Computed values

Q: What does rSCAN give for perovskite potassium tantalate ((001)-plane biaxial strain: -3.6%)?
A: The computed smallest direct gap is 2.860 eV.
In experiments on unstrained KTaO3 (Pm-3m), the smallest direct gap is 4.15 eV (295 K, spectroscopic ellipsometry).

Q: What does GGA-PBEsol give for B3 beryllium telluride (at a pressure of 2 GPa)?
A: The computed smallest direct gap is 3.570 eV.
Measurements on BeTe (zinc blende, F-43m) at ambient pressure find a smallest direct gap of 4.1 eV (300 K, optical reflection).